Calculated properties

Compound	Space group	System	Theory	Cell volume per atom [Å3/atom]	experiment
Co2V3O10	P-1	-	r²SCAN	9.2	-
NaSnAs	P6$_3$mc, hexagonal	-	GGA-PBE	29.0	-
LiOsWO$_6$	R3, rhombohedral	-	HSE	11.1	-
PrMn$_2$Sb$_3$O$_{12}$	P3, trigonal	-	r2SCAN+U	12.6	-
NaMnTiF$_6$	P$\bar{3}$1c, trigonal	-	r²SCAN	13.4	-
EuIn$_2$As$_2$	P6$_3$/mmc, hexagonal	-	r2SCAN+rVV10	27.3	volume 27.42 Å³/atom (90 K, diffraction)
GeAsTe	R$\bar{3}$m, rhombohedral	-	r2SCAN+rVV10	25.7	-
Li4N2(CN2)	P4/mmm	-	r²SCAN	11.3	-
TaCl$_4$	Immm, orthorhombic	-	GGA-PBE	31.6	TaCl4 (C2/m): volume 24.57 Å³/atom (diffraction)
Ba$_3$Ac$_2$Sb$_2$Se$_3$	R3m, rhombohedral	-	r2SCAN+rVV10	37.4	-
BaSr(CO$_3$)$_2$	P2$_1$/m, monoclinic	-	r²SCAN	14.6	-
monoclinic zinc metaborate	P21/c	-	r²SCAN	8.4	-
K$_2$Na$_2$PdH$_4$	I4mm, tetragonal	-	r2SCAN+rVV10	17.6	-
BeCr$_2$O$_7$	P4$_2$/m, tetragonal	spin-unpolarized	r2SCAN+U	24.9	-
VPdSi	Pnma, orthorhombic	-	r²SCAN	14.2	-
ScSb$_2$S$_4$I	P2$_1$/m, monoclinic	-	r2SCAN+rVV10	26.3	-